Calculated properties

Q: What does revPBE give for orthorhombic BaHgS2 [Pmc21]?
A: The lattice constant a is 4.320 Å, the lattice constant b is 14.803 Å and the lattice constant c is 7.535 Å.
In the lab, BaHgS2 (Pmc21) shows a = 4.217, b = 14.409, c = 7.335 Å (296 K, diffraction, on the paper's own axes).

Q: What does HSE06 with spin-orbit coupling give for orthorhombic Ba2InSe5Y [Cmc21] (on the r2SCAN+rVV10 structure)?
A: The calculated least direct gap is 1.92 eV.
In experiments on Ba2InSe5Y (Cmc21), the band gap is 2.31 eV (powder, diffuse reflectance).

Task: estimate the HSE result for demicheleite-(Br) (bismuth sulfobromide).
Answer: calculated band gap 2.7 eV
In the lab, it shows a band gap of 1.95 eV (experimental value quoted from Springer Materials).

Q: What does r2SCANh give for monoclinic Cs2Ge3S8Zn [P21/c] (remark: it relaxed far from the starting structure)?
A: The lattice constant a is 7.308 Å, the lattice constant b is 17.049 Å, the lattice constant c is 15.640 Å and the cell angle β is 124.22 degrees.

Q: What does AM05 give for orthorhombic SbSBr (antimony sulfobromide) [Pnma] (remark: it relaxed far from the starting structure)?
A: The calculated least direct gap is 1.51 eV.
Experimentally, SbSBr (Pnma) has a band gap of 2.22 eV.

Task: estimate the BEEF-vdW result for chalcopyrite silver aluminum selenide.
Answer: lattice constant a 6.120 Å and lattice constant c 11.049 Å
When it is measured, a = 5.968, c = 10.77 Å (chalcopyrite, 298 K).

Q: What does r²SCAN give for ErVO4 [I41/amd]?
A: The lattice constant a is 7.060 Å and the lattice constant c is 6.233 Å.
In the lab, ErVO4 (I41/amd) shows a = 7.1, c = 6.28 Å (powder XRD).

Task: estimate the rVV10 result for tetragonal CeIn5Rh [P4/mmm].
Answer: lattice constant a 4.754 Å and lattice constant c 7.624 Å
Experiment gives it a = 4.652, c = 7.542 Å (x-ray diffraction).